Calculated properties

| crystal | space group | system | theory | remark | result | measured |
|---|---|---|---|---|---|---|
| CsKAg2TiTe4 | Pma2, #28 | - | DFT-PBEsol | - | average volume per atom 33.1 A^3/atom | - |
| fluorite-type PtGa2 | Fm-3m | Au substituting for Pt, 1 in 8 | DFT-r2SCAN | - | cell length a 5.953 Å; average bond length at the dopant site (8 nearest neighbors) 2.639 Å; lattice volume change on a per-atom basis 0.978 % | - |
| InGaPSb | R3m, #160 | - | PBE+D3(BJ) | - | calculated band gap 0.00 eV | - |
| Mn2SbBi | P-6m2 | - | DFT-PBE | - | magnetic moment per atom 1.69 μB/atom | - |
| w-AlN | - | - | MACE-MPA-0 (machine-learned potential) | - | compression modulus 176 GPa | bulk modulus 210 GPa (wurtzite, 300 K) |
| TlPb | - | (11-20) film, about 10 Å thick ({110} on the underlying cubic axes), with In for the outermost Pb | DFT (LDA) | - | average distance from each atom to its closest neighbor 3.221 Å; height difference Δz between the highest and lowest atoms 8.211 Å; nearest-neighbour distance from a substitution site to the rest of the slab 3.145 Å | - |
| rock-salt LaTe | - | - | PET-OMat-S (machine-learned potential) | - | average volume per atom 34.1 A^3/atom | volume 33.11 Å³/atom (diffraction) |
| Hf2GeSi3N8 | Cm, #8 | - | DFT (LDA) | doubtful: the cell and its end members may not have kept one structure | ΔH_mix relative to Ge3Si3N8 (Imm2) and Hf3Si3N8 (Imm2) 68.93 meV atom⁻¹ | - |
| Zn4SSeTe2 | Pm, #6 | - | AM05 | - | formation enthalpy -0.43 eV per atom | - |
| PtSSe | - | As atom occupying a S lattice site in a sheet, 12.5% As doping | DFT-PBEsol | - | height difference Δz between the highest and lowest atoms 2.702 Å; average bond length at the dopant site (3 nearest neighbors) 2.445 Å; relative change in area per atom 1.424 % | - |
| PbGeSSe | Pmn2_1, #31 | (110) facet, 7.6 Å thick layer | HSE06@PBE | - | electron affinity χ 3.40 eV | - |
| zinc-blende BP | - | (110) facet, 14.4 Å thick layer | DFT-r2SCAN | - | ionization energy 5.69 eV | - |
| MgCdZnO3 | P3m1, #156 | (11-20) facet, 8.3 Å thick layer | MACE-MPA-0 (machine-learned potential) | - | surface energy γ 0.85 J/m2 | - |
| FeCoNi2B2 | Fmm2, #42 | (110) facet, 7.2 Å thick layer | MACE-MPA-0 (machine-learned potential) | - | surface energy γ 2.76 J/m2 | - |
| WMoS3Se | P3m1, #156 | Cl atom occupying a S lattice site (site 2 of 3), 8.33% Cl doping | PBE+D3(BJ) | - | cell length a 3.177 Å; length of lattice vector c 12.29 Å; average bond length at the dopant site (3 nearest neighbors) 2.522 Å; lattice volume change on a per-atom basis -0.105 % | - |
| C49 TiSi2 | - | (001) facet, 3.6 Å thick layer | PET-MAD-S 1.6 (machine-learned potential) | - | surface energy γ 1.76 J/m2 | - |